Calculated properties

| compound | space group | case | method | magnetic moment per atom [μ_B/atom] | experiment |
|---|---|---|---|---|---|
| HfV3N4 | Cmmm | on the lattice of HfTi3N4 | DFT-LDA | 0.09 | - |
| Eu3Zn3Sb4 | I-43d | - | PBE+U | 0.00 | - |
| Fe2AlB2 MAB phase | - | - | WC | 0.50 | net moment 0.48 μB/atom (at 2 K, by magnetometry, on a single crystal) |
| MnFeNi2 | Imm2 | +0.5% biaxial strain in the (001) plane | DFT (PBEsol) | 0.00 | - |